Computed values

Ti2Pt2SnSi in R3m was studied in TASK, where its calculated energy band gap equals 1.0 eV.
Within GGA-PBEsol, LaYCu2O2Te2 in P4mm (remark: without LO-TO splitting) is found to have a maximum zone-center phonon frequency (no LO-TO splitting) of 443 1/cm.
VFeCoGe in F-43m was studied in r2SCAN-L, where its E_form equals -0.2 eV per atom.
Within HSE06 hybrid DFT, NiCu2Sn4 in C2/m (+2% [001] uniaxial strain) is found to have a calculated energy band gap of 0.0 eV.
Within OFR2, cubic LaAlO3 in Pm-3m is found to have a calculated energy band gap of 3.6 eV. When LaAlO3 (perovskite, R-3c) is measured, the band gap is 5.6 eV.
ZrNi2B2 in I4/mmm was studied in GGA-PBEsol, where its cell volume per atom equals 10 Å^3/atom.
La2ScInO in P4/mmm was studied in MACE-MPA-0 (machine-learned potential), where its B0 equals 71 GPa.
Within EAM (force field), CoPd7 in I4/mmm (remark: without LO-TO splitting) is found to have a maximum zone-center phonon frequency (no LO-TO splitting) of 225 1/cm.
V3Zn4 in P6/mmm was studied in PET-MAD-S 1.6 (machine-learned potential), where its lowest optical-branch frequency at the BZ center (negative for an imaginary mode) equals 93.43 1/cm.
Rb2MgGeTe4 in I-42m (+1.6% (100) biaxial strain, out-of-plane dimension fixed) was studied in GGA-PBEsol, where its E_strained − E_unstrained equals 2.477 meV/atom and its mean biaxial stress (tension positive) equals 0.704 GPa.
Within PET-OMat-S (machine-learned potential), Ti2Ir3Al in P4/mmm is found to have an E_form of -0.9 eV per atom.
Within r2SCAN meta-GGA, Nb2N in P42/mnm is found to have a density ρ of 8.085 g/cm³, a mean nearest-neighbor separation of 2.098 angstrom, a lattice constant a of 5.155 angstrom, a lattice parameter c of 3.089 angstrom and a mean Nb-site bond distance (CN = 3) of 2.157 angstrom. Experiment gives Nb2N (phase not stated) a density of 8.08 g/cm³.
Within r2SCAN meta-GGA, CuGa3As2Te2 in P-4m2 (+0.5% biaxial strain parallel to (110)) is found to have a lattice constant a of 4.120 angstrom, a lattice parameter c of 11.82 angstrom, a density ρ of 5.608 g/cm³, a mean nearest-neighbor separation of 2.505 angstrom, a shortest bond length from Cu to its first coordination sphere of 2.544 angstrom and a maximum distance from Cu to its first-shell neighbors of 2.544 angstrom.
Within r2SCAN meta-GGA, Co3Ga2Ge in Cmmm (+1.2% [100]/[001] shear strain) is found to have an electronic density of states near the Fermi level (within about 0.2 eV) of 0.343 states/eV per atom, a spin polarization near the Fermi level of 25.40 %, a highest spin moment of any atom of 0.756 μB, an E_strained − E_unstrained of 0.507 meV/atom and a shear stress component of 1.148 GPa.
Cu2Co2PtNi in P4/mmm (+1% biaxial strain in the (001) plane, other dimensions held) was studied in r2SCAN meta-GGA (remark: without LO-TO splitting), where its maximum zone-center phonon frequency (no LO-TO splitting) equals 262 1/cm.
Within MACE-MPA-0 (machine-learned potential), ZrTi2CuCd2 in I4/mmm is found to have a c44 of 61.60 GPa, a Poisson's ratio νH in the Hill approximation of 0.341, a longitudinal sound velocity vl (polycrystalline) of 4.368 km s⁻¹, a polycrystalline shear wave velocity of 2.144 km s⁻¹ and an elastic Debye temperature θD of 271.9 K.
YCdGa in P63mc (under an applied pressure of 4 GPa) was studied in PET-OMat-S (machine-learned potential), where its cell volume per atom equals 22 Å^3/atom.
CoAuNi in I4mm was studied in PBEsol+DMFT, where its calculated energy band gap equals 0.0 eV.
Within GGA-PBEsol, wurtzite GaN in P63mc (+1% biaxial strain parallel to (10-10)) is found to have a cell volume per atom of 12 Å^3/atom. Experiment gives unstrained GaN (P63mc) a volume of 11.52 Å³/atom (diffraction).
Cs2Li2ZrSe4 in C222 was studied in r2SCAN meta-GGA, where its lattice constant a equals 6.382 angstrom, its b lattice parameter equals 14.33 angstrom, its lattice parameter c equals 6.368 angstrom, its density ρ equals 3.915 g/cm³, its mean nearest-neighbor separation equals 2.832 angstrom and its mean bond length at the Cs site for 16-fold coordination equals 4.074 angstrom.
Li2GaBSe4 in I-4 (on the lattice of Li2GaBS4) was studied in HSE06 hybrid DFT, where its calculated energy band gap equals 2.8 eV.
RhNiCd2 in P4/mmm was studied in GGA-PBEsol, where its calculated energy band gap equals 0.0 eV.
LiYRhSb in F-43m was studied in HSE06 hybrid DFT, where its calculated energy band gap equals 1.0 eV.
Within mBEEF, Y4AsBiSb2 in Cmmm is found to have a calculated energy band gap of 0.0 eV.